Task: estimate the r2SCAN+rVV10 result for SnSb3Te6 (Cm).
Answer: cell volume per atom 32.5 Å³ per atom

Q: What does r2SCAN+rVV10 give for Ho2Te5O13 (P-1)?
A: The cell volume per atom is 14.9 Å³ per atom.
Experimentally, it has a volume of 15.29 Å³/atom (diffraction).